DFT results

Within r2SCAN+D3(BJ), orthorhombic Al2Ga3P3Sb2 [Imm2, No. 44] (remark: doubtful) is found to have a low-frequency dielectric constant of 12.2. Experiment gives unstrained In2Se4Zn (I-4) a band gap of 1.82 eV. Within LDA+U, rhombohedral In2Se4Zn [R3m, No. 160] (lattice fixed to that of ZnIn2S4) is found to have a calculated bandgap energy of 0.63 eV. monoclinic O5Sc2Sr2 [C2/m, No. 12] was studied in MACE-MPA-0 (machine-learned potential) (remark: without LO-TO splitting), where its highest phonon wavenumber at q = 0 (without LO–TO splitting) equals 573 cm⁻¹. Within PET-OMAD-S (machine-learned potential), monoclinic Ge3Si2Sn [Cm, No. 8] (ε_biax = +1% in the (001) plane) is found to have an average volume per atom of 23.7 A^3/atom.